DFT results

When antifluorite Na₂Te is calculated with PBE, the lowest q = 0 optical phonon frequency ν_opt (minus sign if imaginary) is 130.2 1/cm and the one-third of the trace of the high-frequency dielectric tensor is 4.329.

When zinc-blende ZnS (F4̄3m) (-3.6% biaxial strain parallel to (001), zero out-of-plane strain) is calculated with Stillinger-Weber (force field), the E_strain is 41.44 meV atom⁻¹ and the mean in-plane stress (negative in compression) is -12.01 GPa.

When magnesium cadmium zinc oxide (Mg₂CdZnO₄) (P4mm) (uniaxial strain ∥ [110]: +1.6%, transverse dimensions constant) is calculated with MACE-MPA-0 (machine-learned potential), the E_strain is 1.936 meV atom⁻¹ and the stress along the uniaxial loading direction (positive for tension) is 3.367 GPa.

When Nb2O5 (Pbam) (+0.5% uniaxial strain along [010]) is calculated with r2SCAN, the static dielectric constant ε0 is 19.6. Experimentally, unstrained Nb2O5 (amorphous) has a static permittivity of 41.4 (ac value).

When rubidium lithium tantalum oxide (RbLiTa₂O₆) (Pmm2) is calculated with HSE06@PBE, the calculated band gap is 3.99 eV.

We ran PBEsol on WMoGe₂Si₂ (P4mm) and found that its electronic DOS in a window of about ±0.2 eV centered on the Fermi energy is 0.171 states/eV per atom.

When zinc-blende AlP (F-43m) is calculated with GW (G0W0 from LDA), the calculated lowest direct bandgap is 3.776 eV. Experiment gives it a smallest direct gap of 3.63 eV (zincblende, 4 K, optical).

We ran PBEsol on tantalum titanium zinc silicide (TaTi₃Zn₂Si₂) (Cmme) and found that its average volume per atom is 14.6 Å3/atom.

When zinc-blende InSb (ε_[110] = +1%, uniaxial) is calculated with WC, the average volume per atom is 34.4 Å3/atom. In experiments on unstrained InSb (F-43m), the volume is 34.12 Å³/atom (diffraction).

We ran GLLB-SC on gallium aluminum nitride (GaAlN₂) (Pm) and found that its calculated band gap is 3.52 eV.

When Ta3Sn (Pm-3n) (+2.4% biaxial strain in the (001) plane) is calculated with MACE-MPA-0 (machine-learned potential), the average volume per atom is 19.1 Å3/atom. In the lab, unstrained Ta3Sn (Pm-3n) shows a volume of 18.36 Å³/atom (diffraction).

When intermetallic FeCoPtNi (Pmmm) (+1.6% biaxial strain parallel to (001), zero out-of-plane strain) is calculated with EAM (force field), the E_strain is 6.871 meV atom⁻¹ and the mean in-plane stress (negative in compression) is 5.654 GPa.

We ran PBE on tantalum telluride (TaTe₄) (P4/mcc) ((001) biaxial strain, ε = -3.6%) and found that its calculated band gap is 0.00 eV. In the lab, unstrained TaTe4 (P4/mcc) shows a band gap of 0 eV (metallic, no gap).

We ran PET-OMat-S (machine-learned potential) on indium gallium phosphide (In₂GaP₃) (P3m1) and found that its incompressibility is 62 GPa.

We ran MACE-MPA-0+D3(BJ) (machine-learned potential) on Mg2ZnCl6 (C2/m) (+2% biaxial strain in the (001) plane, other dimensions held) and found that its E_strain is 5.404 meV atom⁻¹ and its mean in-plane stress (negative in compression) is 1.907 GPa.

We ran PBEsol on L10 CoNi (P4/mmm) and found that its average volume per atom is 10.4 Å3/atom.